DFT results

## half-Heusler MgNiSb
PET-OMAD-S (machine-learned potential) results
B0: 88 GPa

## hcp Lu, +3% biaxial strain in the (0001) plane
DFT-PBEsol results
electronic density of states near the Fermi level (within about 0.2 eV): 1.615 states/eV per atom
Fermi-surface average of vF: 3.171 10⁵ m/s
Drude plasma energy ħω_p averaged over directions: 4.302 eV
intraband plasma frequency ωp (E ∥ ab): 3.653 eV
unscreened plasma frequency along c: 5.369 eV
direction-averaged ρλ: 9.851 10⁻¹⁶ Ω m²

## TiWMoAl (F-43m, #216)
DFT (r2SCAN) results
single-crystal elastic constant C44: 106.5 GPa
νH: 0.392

## A15 Mo₃Ga
DFT (LDA) results
electronic density of states near the Fermi level (within about 0.2 eV): 0.426 states/eV per atom

## ordered Sr₀.₂₅Ca₀.₇₅S (Pm-3m, #221)
PET-MAD-S 1.6 (machine-learned potential) results
mixing energy relative to SrS and CaS in the Fm-3m structure: 24.07 meV/atom

## D022 VAl₃
DFT-PBE results
Fermi-surface average of vF: 2.146 10⁵ m/s

## TiTaSi2 (R-3m)
DFT-PBEsol results
computed bandgap: 0.00 eV

## β′-MgAg, +4.5% biaxial strain in the (001) plane, other dimensions held
PET-MAD-S 1.6 (machine-learned potential) results
lowest zone-centre optic mode frequency (negative when imaginary): 168.5 cm-1

## gamma-TiAl (P4/mmm, #123), -1.5% biaxial strain in the (001) plane
DFT-PBEsol results
lowest zone-centre optic mode frequency (negative when imaginary): 267.9 cm-1

## C15 HfZn₂
DFT (r2SCAN) results
intrinsic resistivity at 300 K: 55.3 μΩ·cm

## KO₃Br (R3m, #160)
HSE06@PBE results
computed bandgap: 5.03 eV

## GaAl₂PAs₂ (I-4m2, #119)
PET-OMAD-S (machine-learned potential) results
lowest zone-centre optic mode frequency (negative when imaginary): 75.97 cm-1
lattice thermal conductivity (κxx + κyy + κzz)/3 at 300 K: 26.16 W/mK
phonon thermal conductivity κph in the plane normal to c at 300 K: 29.67 W/mK
κl,avg (300 K, no isotope scattering): 26.50 W/mK

## bcc Li, at 0.5 GPa
DFT (r2SCAN) results
volume: 20.3 Å³/atom
measured: Li (Im-3m) at ambient pressure: volume 21.61 Å³/atom (293 K, diffraction)

## β-cristobalite SiO2 (I-42d), +2.25% biaxial strain in the (001) plane, other dimensions held
PBE+D3(BJ) results
strain-induced change in total energy: 2.601 meV/atom
average in-plane normal stress (+ tensile, − compressive): 1.260 GPa

## zinc-blende AlP (F-43m), +1.5% biaxial strain in the (001) plane
GFN1-xTB (tight binding) results
strain-induced change in total energy: 2.906 meV/atom
average in-plane normal stress (+ tensile, − compressive): 1.399 GPa

## BeZnSe₂ (P-4m2, #115)
DFT (LDA) results
speed of sound (shear waves, polycrystal): 2.834 km s⁻¹
Debye temperature from elastic wave velocities: 352.1 K

## 1T-NbTe2 (P-3m1)
DFT-PBEsol results
remark: without LO-TO splitting
top zone-centre optical mode: 260 cm-1
measured: NbTe2 (monoclinic distorted 1T, C2/m): highest zone-centre phonon 254.1 cm⁻¹ (Raman spectroscopy)

## half-Heusler HfNiSn (F-43m, #216)
GW (G₀W₀@PBE) results
computed minimum direct band gap: 1.855 eV

## WTiN (R3m)
SevenNet-l3i5 (machine-learned potential) results
Hill-averaged shear modulus GH: 58.54 GPa
modulus of elasticity (Hill average): 162.2 GPa
single-crystal elastic constant C11: 343.5 GPa
single-crystal elastic constant C12: 194.8 GPa
single-crystal elastic constant C13: 171.4 GPa
single-crystal elastic constant C33: 365.2 GPa

## ordered In₀.₅Sc₀.₅N (P-4m2, #115), on the lattice of InGaN2
DFT-PBEsol results
remark: without LO-TO splitting
top zone-centre optical mode: 678 cm-1

## cubic Na₃Sb
DFT-PBEsol results
volume: 25.8 Å³/atom
measured: Na3Sb (P63/mmc): volume 29.48 Å³/atom (diffraction)

## Na₂Te (Fm-3m, #225)
DFT-PBEsol results
remark: without LO-TO splitting
top zone-centre optical mode: 157 cm-1

## AuCd (P6₃/mmc, #194)
RPBE results
remark: without LO-TO splitting
top zone-centre optical mode: 168 cm-1

## rock-salt HfC (Fm-3m)
PET-OMAD-S (machine-learned potential) results
formation enthalpy: -1.01 eV/atom
measured: formation enthalpy -208 kJ/mol (fcc metal sublattice, 298 K)